DFT results

## In₄GaAlN₆ [Cm], uniaxially strained by +2% along [001]
revPBE results
energy relative to the unstrained cell: 2.952 meV/atom
uniaxial stress, positive in tension: 3.246 GPa

## ordered CdSi₀.₅Ge₀.₅O₃ [R3]
PET-MAD-S 1.6 (machine-learned potential) results
bulk modulus: 186 GPa

## InGaSb2 [P3m1]
PBE results
remark: without LO-TO splitting
highest zone-center phonon: 200 cm⁻¹

## fcc Co
PBEsol results
largest spin moment on one atom: 1.585 μB
measured: Co (cubic close-packed (fcc), nanocrystalline, Fm-3m): ordered moment 1.8 μB (film, 21.6 nm, for Co, 300 K, SQUID magnetometry)

## LiBiV₄O₁₂ [P1̄], pressure: 7.5 GPa
LAK results
remark: doubtful
electron effective mass: 2.61 electron masses

## BiO₂ [P4₂/mnm]
PBEsol results
volume: 15.4 Å³ per atom
measured: BiO2 (P21/m): volume 23.80 Å³/atom (298 K, diffraction)

## Li₂CS₃ [P6₃/mcm]
MACE-MPA-0 (machine-learned potential) results
elastic constant C44: 16.89 GPa
Poisson's ratio (Hill average): 0.272
longitudinal speed of sound in a polycrystal: 5.719 km/s
transverse speed of sound in a polycrystal: 3.200 km/s
elastic Debye temperature: 421.1 K

## Ta3VO10 [Pm], at 2.5 GPa
HSE06 results
computed smallest direct gap: 3.119 eV

## Al2NP [R-3m], +1.5% uniaxial strain along [1-100]
PBEsol results
volume: 11.9 Å³ per atom

## Hf₂ZrS₆, 2D sheet, -1% in-plane biaxial strain
PBEsol results
electron affinity: 5.30 eV

## Ta6AlSb [Pm-3]
PET-OMAD-S (machine-learned potential) results
formation energy: -0.15 eV per atom

## MnFeCo₂Ni₄ [C2/m]
MEAM (force field) results
volume: 11.3 Å³ per atom